Calculated properties

With HSE06+D3, we obtain for 4H-SnS₂ (space group P6₃mc) a volume of 22 Å³/atom.
With r2SCAN+rVV10, we obtain for As2Te3 (space group P21/c) a volume of 31 Å³/atom. In the lab, As2Te3 (C2/m) shows a volume of 28.45 Å³/atom (diffraction).
With HSE06, we obtain for Th3P4-type Th₃As₄ a volume of 25 Å³/atom.
With r2SCAN+rVV10, we obtain for BeHfTe (space group Cmcm) a bulk modulus of 53 GPa.